{"formula": "PdCsBr3", "sg": "C2/m", "case": "ε_biax = +1.5% in the (100) plane", "xc": "r2SCAN", "volume [Å³/atom]": 38.0}
{"formula": "ZnNiNa2O4", "sg": "P2/m", "case": "+2.4% strain along [100], no Poisson relaxation", "xc": "PET-MAD-S 1.6 (machine-learned potential)", "energy relative to the unstrained cell [meV/atom]": 3.882, "uniaxial stress, positive in tension [GPa]": 5.005}
{"formula": "ZnHgMg2Se4", "sg": "P-4m2", "xc": "HSE06", "calculated band gap [eV]": 1.99}
{"formula": "LaPtIn3", "sg": "I4mm", "xc": "PBEsol", "lowest optical phonon at the zone centre (negative if imaginary) [cm⁻¹]": 32.87}
{"formula": "BeCd4S2Se3", "sg": "Imm2", "xc": "r2SCAN", "static dielectric constant": 10.4}
{"formula": "MnP-type PtGe", "xc": "PBEsol", "density of states within about 0.2 eV of the Fermi level [states/eV per atom]": 0.245}
{"formula": "CdScY", "sg": "I4mm", "xc": "LAK", "density of states within about 0.2 eV of the Fermi level [states/eV per atom]": 1.487, "mean Fermi velocity [10⁵ m/s]": 2.118}
{"formula": "Nb3Bi", "sg": "Pm-3n", "xc": "r2SCAN+SOC", "density of states within about 0.4 eV of the Fermi level [states/eV per atom]": 0.564}
{"formula": "Cu3AsS4", "sg": "P-43m", "case": "ε_biax = +2.4% in the (001) plane", "xc": "PBEsol", "remark": "without LO-TO splitting", "highest zone-center phonon [cm-1]": 323}
{"formula": "epsilon-Ti2N", "xc": "LDA", "volume [Å³/atom]": 11.8, "experimental value": "volume = 12.37 Å³/atom (diffraction)"}
{"formula": "Al5Cu4Ru", "sg": "P4/m", "xc": "PBEsol", "bulk modulus [GPa]": 150}
{"formula": "Cd3Ba2Ge", "sg": "R-3m", "xc": "PBEsol", "density of states within about 0.2 eV of the Fermi level [states/eV per atom]": 0.660, "shear modulus (Hill average) [GPa]": 20.89, "Young's modulus (Hill average) [GPa]": 53.69, "elastic constant C11 [GPa]": 70.69, "elastic constant C12 [GPa]": 28.08, "elastic constant C13 [GPa]": 28.84}
{"formula": "Bi2S2Te", "sg": "C2/m", "xc": "HSE06+D3(BJ)", "calculated band gap [eV]": 1.64}
{"formula": "Zn4SeS2Te", "sg": "I-4", "case": "ε_biax = -1% in the (100) plane", "xc": "Stillinger-Weber (force field)", "energy relative to the unstrained cell [meV/atom]": 1.607, "mean in-plane stress, positive in tension [GPa]": -1.144}
{"formula": "ScGaN2", "sg": "Pmmn", "xc": "r2SCAN", "formation energy [eV/atom]": -1.16}
{"formula": "wurtzite AlN", "sg": "P63mc", "xc": "r2SCAN", "lattice constant a [Å]": 3.107, "lattice constant c [Å]": 4.979, "density [g/cm³]": 3.271, "mean distance to the nearest neighbour [Å]": 1.888, "shortest distance from N to its first shell of neighbours [Å]": 1.888, "longest distance from N to its first shell of neighbours [Å]": 1.900, "experimental value": "a = 3.112, c = 4.98 Å, density = 3.26 g/cm³ (wurtzite, 300 K)"}
{"formula": "PuCl3", "sg": "P6_3/m", "xc": "r2SCAN", "largest spin moment on one atom [μB]": 4.807}
{"formula": "FeCoNi2", "sg": "P4/mmm", "case": "+1% biaxial strain in the (001) plane", "xc": "PBEsol+DMFT", "calculated band gap [eV]": 0.00}
{"formula": "HfMgLi2Se4", "sg": "P2/m", "xc": "SCAN0", "calculated smallest direct gap [eV]": 2.434}
{"formula": "LiKO", "sg": "Cmce", "xc": "PET-OMAD-S+D3(BJ) (machine-learned potential)", "volume [Å³/atom]": 13.4}
{"formula": "LiNbO3-type ZnGeO3", "sg": "R3c", "case": "+1% uniaxial strain along [11-20]", "xc": "PET-OMAD-S (machine-learned potential)", "volume [Å³/atom]": 9.6}
{"formula": "TiZrBr8", "sg": "P2", "case": "constrained to the HfZrBr8 lattice", "xc": "HSE06+D3", "remark": "without LO-TO splitting", "highest zone-center phonon [cm-1]": 344}
{"formula": "BiSb3S4Te2", "sg": "Cm", "case": "+2% uniaxial strain along [010], other dimensions held", "xc": "r2SCAN+D3(BJ)", "mean distance to the nearest neighbour [Å]": 2.752, "shortest distance from Bi to its first shell of neighbours [Å]": 2.806, "longest distance from Bi to its first shell of neighbours [Å]": 2.892}
{"formula": "Ga3Rh2IrSc3", "sg": "P-62m", "xc": "LDA", "remark": "doubtful: it includes the strain energy of another functional's geometry", "formation energy [eV/atom]": -0.86}
{"formula": "paramontroseite VO2", "case": "+2% biaxial (001) strain at constant perpendicular cell length", "xc": "LDA", "magnetic moment [μB/atom]": 0.33}
{"formula": "HgMgS2", "sg": "R-3m", "xc": "evGW0@PBEsol", "calculated band gap [eV]": 2.98}
{"formula": "TaGe", "sg": "P-6m2", "xc": "TM", "formation energy [eV/atom]": -0.27}
{"formula": "V2Ti2C3", "sg": "I4/mmm", "xc": "r2SCAN", "volume [Å³/atom]": 10.7}
{"formula": "Tl5Cl2Br3", "sg": "C2/m", "xc": "r2SCAN+rVV10", "remark": "doubtful", "electron effective mass [m_e]": 0.32}
{"formula": "RbCu3SSe", "sg": "P3m1", "xc": "r2SCAN", "remark": "without LO-TO splitting", "highest zone-center phonon [cm-1]": 407}
{"formula": "SnSi3", "sg": "Cm", "xc": "PBEsol", "volume [Å³/atom]": 23.2}
{"formula": "PdFe4V", "sg": "F-43m", "case": "constrained to the NbFe4Pd lattice", "xc": "OFR2", "remark": "doubtful", "magnetic moment [μB/atom]": 1.08}